Calculated properties

Compound & Symmetry & Case & measured & Theory & Remark & Result \\
\hline
CuIr & P4/mmm & - & - & PET-OMat-S (machine-learned potential) & - & formation energy 0.27 eV atom⁻¹ \\
Sc4InN5 & I4/mmm & - & - & PBE & - & cell length a 3.218 Å; c-axis lattice parameter 22.90 Å; volumetric mass density 5.106 g/cc; average nearest-neighbor distance 2.243 Å \\
HgO4PdSr2 & P4/mmm & - & - & LDA & doubtful & DOS near EF (about ±0.2 eV) 0.233 states/eV per atom \\
Pd2Co2GeSi3 & Pm & - & - & r²SCAN+rVV10 & doubtful: it includes the strain energy of another functional's geometry & formation energy -0.41 eV atom⁻¹ \\
C3GeNb4 & P-43m & - & - & LDA & - & DOS near EF (about ±0.2 eV) 0.473 states/eV per atom; elastic stiffness constant C11 231.7 GPa; elastic stiffness constant C12 147.3 GPa; elastic stiffness constant C44 -12.66 GPa \\
cubic strontium titanate & Pm-3m & - & band gap 3.2 eV (cubic perovskite) & LAK & - & calculated electronic band gap 2.38 eV \\
BrCl2CsPb perovskite & P4/mmm & +2.4% isotropic strain within the (100) plane & - & PBE & - & elastic strain energy 6.612 meV/atom; mean in-plane normal stress in the tension-positive convention 1.057 GPa \\
SSeW & R3m & - & SSeW (alloy, P63/mmc): optical gap 1.77 eV (1 layer, micro-photoluminescence peak) & PBE0@PBE & - & calculated direct band gap 3.028 eV \\
cubic perovskite lead metastannate & Pm-3m & 6 GPa & PbSnO3 (Fd-3m) at ambient pressure: band gap 2.8 eV (powder, UV-vis diffuse reflectance) & BLYP & - & calculated direct band gap 2.150 eV \\
CrB-type SrSi & Cmcm & +1.2% biaxial strain in the (100) plane & unstrained SrSi (Cmcm): volume 27.64 Å³/atom (diffraction) & PET-OMAD-S (machine-learned potential) & - & volume per atom 27.2 Å^3/atom \\
Sc3RuIr2P3 & Amm2 & - & - & rVV10 & - & DOS near EF (about ±0.2 eV) 0.510 states/eV per atom \\
thallium chloride (TlCl) & Fm-3m & [001] axis strained by +2.25%, remaining dimensions unchanged & unstrained TlCl (Pm-3m): band gap 3.2 eV (single crystal, luminescence excitation spectra) & GW (G0W0 from PBE) & - & calculated electronic band gap 4.04 eV \\
PtAl & Pm-3m & on the lattice of NiAl & - & PBEsol & - & average nearest-neighbor distance 2.483 Å; average nearest-neighbor distance at the 8-coordinate Pt site 2.483 Å \\
AuGaSe2 & P3m1 & - & - & PET-MAD-S 1.6 (machine-learned potential) & - & lowest zone-centre optic mode frequency (negative when imaginary) 29.55 1/cm \\
PbSe5Sn4 & I4/mmm & - & - & PBEsol & - & cell length a 4.226 Å; c-axis lattice parameter 29.90 Å; volumetric mass density 6.697 g/cc; average nearest-neighbor distance 2.964 Å \\
half-Heusler BiCoZr & - & [110] axis strained by +1.5%, remaining dimensions unchanged & - & GW (G0W0 from PBE) & - & calculated electronic band gap 1.16 eV \\
Al2CrN3 & Pmmn & - & - & revPBE & not the ground state; doubtful: it includes the strain energy of another functional's geometry & formation energy -0.72 eV atom⁻¹ \\
AsBInP & Pmm2 & - & - & HSE06 & - & calculated electronic band gap 0.00 eV \\
Cd2SSe & R3m & +1.5% biaxial strain in the (0001) plane & - & r2SCAN & - & directionally averaged hole effective mass (harmonic mean) 0.333 m_0 \\
GeO6Si2 & C2 & biaxially strained by +3% in the (001) plane, cell otherwise fixed & - & PET-OMat-S (machine-learned potential) & - & elastic strain energy 6.931 meV/atom; mean in-plane normal stress in the tension-positive convention 2.521 GPa \\
ordered PbS0.4Se0.6 & C2/m & - & - & MACE-MPA-0 (machine-learned potential) & - & GH 22.49 GPa; Young's modulus (Voigt–Reuss–Hill average) 57.94 GPa; Poisson's ratio (Voigt–Reuss–Hill average) 0.288; polycrystalline longitudinal sound velocity 3.145 km/s; transverse acoustic velocity vT in polycrystalline form 1.715 km/s; Debye temperature (elastic) 185.3 K \\
Al2AsGaSb2 & Imm2 & +1.5% isotropic strain within the (001) plane & - & PBE & - & volume per atom 28.3 Å^3/atom \\
Bi3SbTe6 & - & sheet & - & PBE+D3(BJ) & doubtful & ionization potential 4.42 eV \\
CeOS & F-43m & - & - & LDA & - & formation energy -2.37 eV atom⁻¹ \\